Calculated properties

| Compound | Symmetry | Case | Method | Remark | Theoretical bandgap energy [eV] | lab value |
|---|---|---|---|---|---|---|
| monoclinic Mn2Pb2S3Te | Pm | - | r2SCAN+rVV10 | not the ground state | 1.08 | - |
| tetragonal Br4Cu2Fe | I-42m | - | LDA+U | - | 1.95 | - |
| tetragonal AuHfNbTa | I4/mmm | - | HSE06 | - | 0.00 | - |
| ScY2AlN4 | P2/m | - | HSE06 | - | 1.27 | - |
| Sr2N2H | C2/c | - | MVS | - | 0.00 | - |
| monoclinic Br2ClCs3H3Rb3 | Cm | - | HSE06 | - | 4.11 | - |
| TiIrGe | F-43m | - | vdW-DF3-opt2 | - | 0.00 | TiIrGe (Pnma): band gap 0 eV (a metal, no gap) |
| spinel zinc gallium oxide | Fd-3m | -0.5% uniaxial strain along [111] | HSE06 | - | 4.41 | - |
| trigonal GaInTe | P3m1 | +2% uniaxial strain along [0001], other dimensions held | HSE06 | - | 0.00 | - |
| CaMnBr5Cl | P1 | - | GW (G0W0@r2SCAN) | - | 2.28 | - |
| monoclinic CaCdS3Zn | Cm | - | r2SCAN | - | 2.56 | - |
| monoclinic palladium(II) selenate | C2/c | +1.2% uniaxial strain along [100] | HSE06 | - | 3.35 | - |
| Hf2ZrTiO8 | I-42m | - | PBEsol | - | 3.35 | - |
| trigonal GeHf3Sn2 | P3m1 | - | HSE06 | - | 0.00 | - |
| chalcostibite copper antimony disulphide | Pnma | - | BEEF-vdW | - | 0.86 | band gap 1.5 eV |
| orthorhombic Al4GaN5 | Immm | at 9 GPa | evGW0@r2SCAN | - | 5.33 | - |